{"formula": "NbTaC₂", "sg": "P-3m1, No. 164", "xc": "PET-OMAD-S (machine-learned potential)", "remark": "without LO-TO splitting", "highest phonon wavenumber at q = 0 (without LO–TO splitting) [cm-1]": 657}
{"formula": "WMoTe₄", "sg": "P-6m2, No. 187", "xc": "rev-vdW-DF2", "electron effective mass m* [mₑ]": 0.46}
{"formula": "Cd2ZnSe3", "sg": "P3m1", "xc": "DFT-PBEsol", "Voigt–Reuss–Hill shear modulus [GPa]": 18.13, "E_VRH [GPa]": 49.05, "elastic stiffness c11 [GPa]": 82.09, "elastic stiffness c12 [GPa]": 41.33, "elastic stiffness c13 [GPa]": 39.12}
{"formula": "SnCe₂SiO₈", "sg": "I-4m2, No. 119", "case": "-2% biaxial strain in the (110) plane", "xc": "PBE0", "calculated smallest direct gap [eV]": 3.766}
{"formula": "HFeS2", "sg": "Cmcm", "case": "at 12 GPa", "xc": "CHGNet 0.3.0 (machine-learned potential)", "remark": "doubtful: it relaxed to a cell whose proportions differ from the given one's by over 8%", "atomic volume [A^3/atom]": 11.9}
{"formula": "Mg2Zn3O5", "sg": "R3m", "case": "at 3 GPa", "xc": "DFT-PBEsol", "lattice parameter along the a axis [Å]": 3.210, "c [Å]": 39.02, "calculated density [g/cm3]": 4.646, "mean nearest-neighbour distance [Å]": 1.956, "shortest Zn–X distance (X in the first shell) [Å]": 1.958, "longest Zn–neighbour distance in the first coordination sphere [Å]": 1.972}
{"formula": "trigonal Te", "sg": "P3₁21, No. 152", "xc": "PBE+D4", "elastic stiffness c44 [GPa]": 49.11, "Poisson's ratio from the Hill-averaged bulk and shear moduli": 0.237, "polycrystalline P-wave velocity [km/s]": 3.311, "polycrystalline shear wave velocity [km/s]": 1.944, "Debye temperature from elastic constants [K]": 200.8, "lab value": "C44 31.4 GPa (trigonal, adiabatic), Poisson's ratio 0.33 (hexagonal), longitudinal speed of sound 2610 m/s (hexagonal, 293 K), transverse speed of sound 1.41 km/s (polycrystal, 98% dense, ultrasonic pulse-echo), Debye temperature 153 K (low-temperature value)"}
{"formula": "CdPbTe₂", "sg": "P3m1, No. 156", "xc": "GLLB-SC", "calculated band-gap energy [eV]": 1.63}
{"formula": "PdPtMn₂", "sg": "Pmmm, No. 47", "xc": "DFT-PBEsol", "formation enthalpy [eV per atom]": -0.29}
{"formula": "RuTiSrBaO₆", "sg": "P4mm, No. 99", "case": "-0.75% biaxial strain in the (110) plane", "xc": "DFT-PBE", "near-Fermi-level density of states (DOS, window half-width ≈ 0.2 eV) [states/eV per atom]": 0.386, "strain energy per atom [meV/atom]": 1.633, "mean in-plane normal stress in the tension-positive convention [GPa]": -2.499}
{"formula": "MnCoNi2", "sg": "Pmm2", "case": "-1.5% biaxial strain in the (001) plane", "xc": "MEAM (force field)", "atomic volume [A^3/atom]": 11.1}
{"formula": "HfTa₅C₃Si₃", "sg": "Cm, No. 8", "xc": "PW91", "near-Fermi-level density of states (DOS, window half-width ≈ 0.4 eV) [states/eV per atom]": 0.401}
{"formula": "TaAs", "sg": "P6₃/mmc, No. 194", "xc": "DFT-PBEsol", "atomic volume [A^3/atom]": 17.0}
{"formula": "Ga₅P₂As₃", "sg": "R3m, No. 160", "xc": "DFT-PBE", "atomic volume [A^3/atom]": 22.8}
{"formula": "Be2RuPt", "sg": "P4/mmm", "xc": "r²SCAN+rVV10", "near-Fermi-level density of states (DOS, window half-width ≈ 0.2 eV) [states/eV per atom]": 0.572, "average Fermi velocity [10⁵ m/s]": 5.164}
{"formula": "BiFePbBaO₆", "sg": "F-43m, No. 216", "case": "spins alternating (001) planes", "xc": "DFT-PBE", "net magnetic moment μ [μB/atom]": 0.00}